First-principles data

HoSbO$_{4}$ (P$\bar{1}$) | r2SCAN meta-GGA (remark: 4f moments left out) | net magnetic moment μ: 0.00 Bohr magnetons per atom
SiAs4S8 (F-43m) | r2SCAN meta-GGA | ε$_{∞}$ (r2SCAN): 10.16
beta-MnB, double counting: fixed, kelvin: 600 | r²SCAN+DMFT at 600 K with a fixed double counting, paramagnetic | E$_{g}$ (DMFT, paramagnetic): 0.0 eV; vs observed: MnB (Pnma): band gap = 0 eV (a metal, no gap)
ordered UGe$_{1.5}$Si$_{1.5}$ (Pmmm) | r2SCAN meta-GGA | G: 75 GPa | elastic modulus: 181 GPa
alpha-Ge$_{3}$N$_{4}$, Co incorporated on the Ge sublattice (CoGe) | the study of a defect (r²SCAN, against HSE06's band edges) | E$_{form}$ (mid-gap Fermi level, growth conditions favoring the defect): 2.63 eV
CdCaSi$_{2}$P$_{4}$ (I$\bar{4}$) | HSE06 hybrid DFT | computed bandgap energy: 1.41 eV
Hf2(CN2)N2 (P-3m1) | G0W0@r²SCAN (with r²SCAN's spin-orbit coupling added) | computed minimum direct band gap (G0W0+SOC): 4.02 eV | computed offset of the smallest direct gap above the band gap in G0W0 with SOC: 0.29 eV
AlSbSe$_{3}$ (Cmc2$_{1}$) | r²SCAN+rVV10 | E$_{form}$: -0.61 eV atom⁻¹
ZnLa$_{3}$O(101) surface (Imma) | RPBE | RPBE adsorption energy of N: -2.11 eV
NbCuO$_{3}$ (R3c) | first-order quasi-harmonic phonons in HSE06 (with r²SCAN's k-mesh correction) | vibrationally corrected HSE06 volume V at room temperature: 11.17 A^3/atom | proportion of the positive thermal expansion contribution cancelled by negative-Grüneisen phonons at room temperature in HSE06: 45 %; vs observed: NbCuO3 (C2/m): volume = 13.54 Å³/atom (diffraction)
PtNiCa$_{2}$P$_{2}$ (Pmc2$_{1}$) | r²SCANh | computed bandgap energy: 0.19 eV
GaMo$_{2}$C MAX phase | GGA-PBEsol | net magnetic moment μ: 0.00 Bohr magnetons per atom
Zr$_{2}$Ba$_{3}$S$_{7}$ (I4/mmm) | HSE06 hybrid DFT | computed bandgap energy: 1.27 eV; vs observed: Zr2Ba3S7 (P42/mnm): band gap = 1.28 eV (single crystal, 295 K, photoluminescence peak)
Sc2Ti3Si4 (P21/c), (001) surface | r²SCAN+rVV10 | specific surface energy: 2.23 J m-2
Pa5Sc3 (P4/mmm), (001) surface | r2SCAN meta-GGA | specific surface energy: 1.25 J m-2
Zn$_{2}$Ag$_{9}$Sr(101) surface (I4$_{1}$/amd) | r2SCAN meta-GGA | specific surface energy: 0.93 J m-2